DFT results

The (100) surface of AlGaN2 in P-4m2, tetragonal (11.0 Å thick) was studied in DFT (PBEsol), where its surface energy per unit area equals 2.18 J/m^2.
The (010) surface of AlGaSb2 in Cm, monoclinic (11.0 Å thick) was studied in DFT (PBE), where its surface energy per unit area equals 0.30 J/m^2.
Within rVV10, PtPdSe4O10 in P-1, triclinic is found to have a ρ_calc of 5.436 g/cm3, an avg. NN distance rNN of 1.788 Å, a lattice parameter a of 5.762 Å, a b lattice parameter of 6.721 Å, a c of 7.074 Å and a mean bond length at the Pt site for 4-fold coordination of 2.053 Å.
SnGe in F-43m, cubic was studied in DFT (PBE) (remark: doubtful), where its electronic DOS in a window of about ±0.2 eV centered on the Fermi energy equals 0.055 states/eV per atom.
A nanosheet of Sb4SSe2Te3 in Cm, monoclinic (2L) was studied in r2SCAN+D3(BJ), where its avg. NN distance rNN equals 2.880 Å, its vertical height h between the lowest and highest atoms equals 17.03 Å and its average interlayer spacing equals 10.01 Å.
The (110) surface of β-gallium nitride (4.8 Å thick) was studied in DFT (r2SCAN), where its electron affinity equals 4.29 eV. When GaN (wurtzite, P63mc) is measured, the electron affinity is 4.1 eV (298 K).
InY3P3N in P4/mmm, tetragonal was studied in DFT (PBEsol) (remark: doubtful: the cell and its end members may not have kept one structure), where its formation energy referenced to the Pm-3m phases of Y3InN4 and Y3InP4 equals 224.9 meV atom⁻¹.
Within DFT (PBEsol), alpha-PbF2 in Pnma is found to have a lattice parameter a of 6.394 Å, a b lattice parameter of 3.857 Å and a c of 7.651 Å. As measured, it has a = 6.447, b = 3.902, c = 7.651 Å (cotunnite (alpha), powder, 300 K, Pnma setting, x-ray diffraction, on the paper's own axes).